First-principles data

- TiNb2N (P4/nmm): r²SCAN V/N 14.1 Å^3/atom
- Zn2HgBeS4 (No. 160), +1.5% uniaxial deformation along [1-100], cell otherwise fixed: r²SCAN (remark: without LO-TO splitting) top zone-centre optical mode 592 cm⁻¹
- Al6CoLa (No. 123): PET-OMAD-S (machine-learned potential) bulk modulus K 84 GPa
- Cu4AgTa (No. 216): LDA density of states within about 0.2 eV of the Fermi energy 0.243 states/eV per atom
- delafossite copper indium oxide (No. 166), under uniaxial strain of -0.5% in the [0001] direction: r²SCAN a-axis length 3.318 Å, cell length c 17.30 Å, theoretical density 6.354 g/cm3, ⟨d_NN⟩ 1.919 Å, shortest center-to-vertex distance in the In coordination polyhedron 2.186 Å, maximum first-shell bond length around indium 2.186 Å [experiment: unstrained CuInO2 (R-3m): a = 3.292, c = 17.388 Å (diffraction)]
- InTi3 (No. 59): LDA (remark: doubtful: it includes the strain energy of another functional's geometry) formation energy per atom -0.16 eV atom⁻¹
- ZnMg3SeTe3 (No. 8), +0.75% isotropic strain within the (100) plane: HSE06 (remark: without LO-TO splitting) top zone-centre optical mode 286 cm⁻¹
- GaAgTe2O8 (No. 12): HSE06 (remark: doubtful: it relaxed to a cell whose proportions differ from the given one's by over 8%; without LO-TO splitting) top zone-centre optical mode 883 cm⁻¹